G0W0 from HSE06 gives calcite-type GaBO3 (space group R-3c) (on the r2SCAN structure) a calculated energy gap of 7.8 eV.

r²SCAN0 predicts that Ba2YInSe5 (space group Cmc21) has a calculated energy gap of 3.1 eV. Measurements on it find a band gap of 2.31 eV (powder, diffuse reflectance).

B3LYP predicts that NaH3Se2O6 (space group P2_1/c, no. 14) (using the r²SCAN-relaxed structure) has a calculated energy gap of 6.2 eV. Experimentally, it has an optical gap of 4.9 eV (single crystal, 298 K, approximate value, optical absorption edge).

PBEsol-1/2 gives ThOSe (space group P4/nmm, no. 129) (using the r²SCAN-relaxed structure) a calculated energy gap of 2.0 eV. In experiments on it, the band gap is 1.65 eV (single crystal, single-crystal optical absorption).

r²SCAN0 gives inverse spinel Fe3O4 a calculated energy gap of 2.0 eV.

revPBE gives CoPS3 (space group C2/m) (remark: it relaxed far from the starting structure) a calculated energy gap of 0.0 eV.

G0W0 from r²SCAN predicts that orthorhombic Ag2CrO4 (using the r²SCAN-relaxed structure) has a calculated energy gap of 2.4 eV. In the lab, it shows a band gap of 1.75 eV (powder).

r²SCAN0 gives Gd4GaSbS9 (space group Aea2, no. 41) (using the r²SCAN-relaxed structure) a calculated energy gap of 4.0 eV. In experiments on it, the band gap is 2.41 eV (orthorhombic).